According to r²SCAN, Cs2NiBr6 (Fm-3m, no. 225) has a volume per atom of 33.8 Å³/atom.

At the GGA-PBE level, LuGeSi (I41/amd, no. 141) shows a ρ of 7.85 g cm⁻³, an energy relative to competing phases of 20 meV atom⁻¹, an energy of cohesion of 4.68 eV/atom and a DOS at EF of 0.39 per eV per atom.

At the r2SCAN+D4 level, O4N3H9S2 (P1, no. 1) shows a volume per atom of 9.1 Å³/atom.

According to HSE, Cu2ZnTiS4 (P-42m, no. 111) has a ΔEf of -0.93 eV/atom.

At the r²SCAN level, ordered Sr0.5Ca0.5TiN2 (P4/nmm, no. 129) shows a ΔEf of -1.62 eV/atom.

According to r2SCAN+U, SrMn5O6 (P31m) has a volume per atom of 14.3 Å³/atom.

According to r²SCAN, SrNi2Ge2 (I4/mmm, no. 139) has a volume per atom of 17.8 Å³/atom.

According to r2SCAN with spin-orbit coupling, LuYCu2Te4 (P2/m, no. 10) has a valley splitting energy at the top of the valence band with the r2SCAN meta-GGA of 0.000 meV.

At the r²SCAN level, LuPt3B (P4mm, no. 99) shows a calculated bandgap of 0.00 eV.

According to HSE, Pa8Ni6In (R-3, no. 148) has a ρ of 13.13 g cm⁻³.

At the r²SCAN level, Sc7Os2Te2 (Imm2) shows a volume per atom of 22.1 Å³/atom.

At the GGA-PBE level, Ru2B (Pnnm, no. 58) shows a K0 of 265 GPa.

According to GGA-PBE, DyIr4Ge2 (P42/mnm, no. 136) has a ρ of 15.26 g cm⁻³, an energy relative to competing phases of 40 meV atom⁻¹ and a DOS at EF of 0.50 per eV per atom.

At the r2SCAN+U+rVV10 level, Fe2OCl4 (Cm, no. 8) shows a largest atom-resolved magnetic moment of 3.63 μB, a magnetization of 0.00 T and a magnetic energy difference ΔE = E_other − EFM (lowest-energy other order) of -204 meV per magnetic atom.

At the r²SCAN level, L10 MnPd shows a largest atom-resolved magnetic moment of 4.12 μB, a magnetization of 0.00 T, a magnitude of the spin polarization at the Fermi level of 0.0 % and a magnetic energy difference ΔE = E_other − EFM (lowest-energy other order) of -170 meV per magnetic atom. In the lab, MnPd (CuAuI type, P4/mmm) shows an ordered moment of 4.4 μB (for Mn, 298 K, neutron diffraction).

According to r²SCAN, LiCaAlF6 (P6322, no. 182) has a ρ of 2.99 g cm⁻³, an energy relative to competing phases of 9 meV atom⁻¹ and an energy of cohesion of 5.25 eV/atom. In experiments on LiCaAlF6 (trigonal, P-31c), the density is 2.99 g/cm³ (300 K).

At the HSEsol level, Cs2GeI2Br4 (C2/m, no. 12) shows a calculated direct band gap of 0.74 eV, a calculated band gap including spin-orbit coupling of 0.75 eV, a ρ of 4.47 g cm⁻³ and an energy relative to competing phases of 58 meV atom⁻¹.

According to PBEsol+DMFT at 600 K, Mn2O3 (R-3) (double counting: following, kelvin: 600) has a magnetic-ion contribution to the states at the poorer edge of that gap of 43 %.

According to r2SCAN+rVV10, PdCl2 (C2/c, no. 15) has a volume per atom of 23.0 Å³/atom. Experiment gives PdCl2 (Pnnm) a volume of 23.33 Å³/atom (diffraction).

According to r2SCAN+rVV10, AlSbF6 (R-3, no. 148) has a volume per atom of 12.9 Å³/atom.

At the r²SCAN level, CaLaAl2 (Ama2, no. 40) shows a ρ of 3.69 g cm⁻³, an energy relative to competing phases of 61 meV atom⁻¹, an energy of cohesion of 3.64 eV/atom and a DOS at EF of 0.74 per eV per atom.

According to r2SCAN+rVV10, Cs2SrSn4Se10 (P1, no. 1) has a calculated bandgap of 1.55 eV.

According to GGA-PBE, B1 CeN has a ρ of 7.93 g cm⁻³, an energy relative to competing phases of -288 meV atom⁻¹, an energy of cohesion of 6.29 eV/atom and a DOS at EF of 1.24 per eV per atom. Experimentally, it has a density of 7.89 g/cm³ and a cohesive energy of 6.35 eV per atom (six-coordinate structure).

At the r²SCAN level, Ti6Ag2In (I4/mmm, no. 139) (spin-unpolarized) shows a ρ of 6.48 g cm⁻³, an energy of cohesion of 4.12 eV/atom and a DOS at EF of 0.693 per eV per atom.